Computed values

Q: What does PBE+D3 give for Ga3Al5Sb7As [No. 1] (remark: doubtful: it includes the strain energy of another functional's geometry)?
A: The mixing enthalpy with respect to Cm Ga3Al5Sb8 and Cm Ga3Al5As8 is 12.97 meV per atom.

Task: estimate the DFT-r2SCAN result for Hf4CN3 [No. 65].
Answer: DOS within ~0.4 eV of EF 0.250 states/eV per atom

Task: estimate the r²SCAN+D4 result for a sheet of rhombohedral ZnIn2S4 [R3m] (1 layer).
Answer: ΔHf -0.76 eV/atom

Task: estimate the r²SCAN+D4 result for the (100) surface of SrAl4 [I4/mmm] (8.8 Å film).
Answer: DOS within ~0.2 eV of EF 0.383 states/eV per atom

Q: What does r²SCAN+rVV10 give for Si_C⁰ (next to 1 Si and 3 Ta) in TaSiC2 [No. 186] (32-atom supercell)?
A: The DOS within ~0.4 eV of EF is 0.280 states/eV per atom.

Task: estimate the HSE06@PBE result for the (010) face of sinoite (disilicon dinitride oxide) (11.1 Å slab).
Answer: ionization energy 7.48 eV

Q: What does DFT-PBE give for V_Se⁰ (site 2 of 4) in Hf3SSe4Te [No. 156] (36-atom supercell)?
A: The DOS within ~0.4 eV of EF is 0.282 states/eV per atom.

Q: What does DFT-HSE06 give for WMoSe2Te2 [No. 187] (remark: doubtful: the step to a band edge, which was taken from another method's bands, may not hold here)?
A: The calculated widest gap in the density of states around EF is 0.767 eV and the calculated HOMO-LUMO gap is 0.767 eV.

Task: estimate the DFT (LDA) result for the ordered Ge0.5Si0.5O2 (110) surface [No. 109] (4.3 Å slab) (remark: doubtful: it includes the strain energy of another functional's geometry).
Answer: specific surface energy 1.38 J/m2

Q: What does PET-MAD-S 1.6 (machine-learned potential) give for BaSrF2I2 [Imma] (remark: doubtful: it relaxed to a cell whose proportions differ from the given one's by over 8%)?
A: The bulk modulus K is 27 GPa.

Q: What does DFT-PBE give for V_Ge⁰ (6-fold site) in ordered Pt2Ge1.5Si1.5 [No. 187] (30-atom supercell)?
A: The DOS within ~0.4 eV of EF is 0.351 states/eV per atom.

Task: estimate the DFT-PBE result for Al_Sc in zincblende scandium nitride (1/16 substitution) (remark: doubtful: it includes the strain energy of another functional's geometry).
Answer: substitution energy 1.02 eV

Q: What does DFT-PBEsol give for Pt_i⁰ in moncheite (platinum ditelluride) (27-atom supercell)?
A: The DOS within ~0.4 eV of EF is 0.437 states/eV per atom.

Q: What does vdW-DF-cx give for the Ga3P2As (11-20) surface [No. 156] (5.9 Å slab)?
A: The E_vac − E_CBM is 4.77 eV.

Q: What does DFT-PBEsol give for Sn substituting for Al in NiAl [R-3m] (1 in 16)?
A: The substitution energy is 1.18 eV.

Task: estimate the DFT-PBE result for Cu_Co in C1b MnCoSb (1/8 substitution) (remark: doubtful: the average over energy may be far from the value at the Fermi level itself, and can even change the other way).
Answer: degree of spin polarisation around EF 66.50 %

Q: What does DFT-PBEsol give for the (101) face of CuO (cupric oxide) [No. 131] (10.2 Å slab)?
A: The electron work function is 5.53 eV.
Measurements on CuO (C2/c) find a work function of 5.34 eV (photoemission).

Q: What does DFT-PBE give for the HfMoN2 (11-20) surface [No. 187] (8.8 Å slab)?
A: The electron work function is 3.61 eV.

Task: estimate the MACE-MPA-0+D3(BJ) (machine-learned potential) result for berlinite (AlPO4) [P3121].
Answer: ΔHf -2.84 eV/atom
In the lab, AlPO4 (P3121) shows a formation enthalpy of -1734 kJ/mol (298.15 K, HF solution calorimetry of Juza et al.).

Task: estimate the HSE06@PBE result for CsRbLiInCl6 [No. 216].
Answer: calculated widest gap in the density of states around EF 4.340 eV and calculated HOMO-LUMO gap 4.340 eV

Q: What does MACE-MPA-0 (machine-learned potential) give for the ordered W0.5Mo0.5Si2 (110) surface [No. 12] (8.9 Å slab)?
A: The specific surface energy is 2.31 J/m2.

Task: estimate the DFT-PBE result for the Sc2Ni2Sn (100) surface [No. 127] (3.6 Å slab).
Answer: average distance from each atom to its closest neighbor 2.518 angstrom, film thickness t from the outermost nuclear positions 2.189 angstrom and shortest nearest-neighbor distance 2.491 angstrom

Q: What does PW91 give for the IrNiSi2 (110) surface [No. 26] (8.7 Å slab) (remark: doubtful: it includes the strain energy of another functional's geometry)?
A: The specific surface energy is 1.53 J/m2.

Q: What does HSE06@PBE give for the (10-10) surface of wurtzite ZnS [P63mc] (16.4 Å film)?
A: The E_vac − E_CBM is 3.31 eV.
Experiment gives ZnS (cubic, F-43m) an electron affinity of 3.9 eV (298 K).

Q: What does optB88-vdW give for TiSnSi2O8 [P3m1]?
A: The calculated electronic band gap is 3.43 eV.

Task: estimate the PBE+D3(BJ) result for Cd2ZnS2Se [No. 44].
Answer: calculated electronic band gap 1.16 eV

Task: estimate the DFT-PBE result for the (010) face of BaS2 (barium disulfide) [No. 15] (7.2 Å slab).
Answer: calculated minimum direct band gap 1.208 eV

Q: What does DFT-PBE give for the PbSi2Ge3 (010) surface [No. 44] (12.2 Å slab)?
A: The DOS within ~0.2 eV of EF is 0.200 states/eV per atom.

Task: estimate the DFT (LDA) result for an ultrathin sheet of ZrSn2S6 [No. 12] (1 layer thick).
Answer: ionization energy 6.72 eV

Q: What does RPBE give for hcp cadmium?
A: The DOS within ~0.2 eV of EF is 0.357 states/eV per atom and the mean carrier speed at the Fermi energy is 11.14 10⁵ m/s.

Task: estimate the DFT (LDA) result for P_Se in a sheet of SiSSe (1/12 substitution) (remark: doubtful).
Answer: substitution energy 1.60 eV

Q: What does DFT-r2SCAN give for Zr substituting for Sc (site 1 of 2) in GaSc3O6 [R-3] (1 in 12)?
A: The substitution energy is 2.16 eV.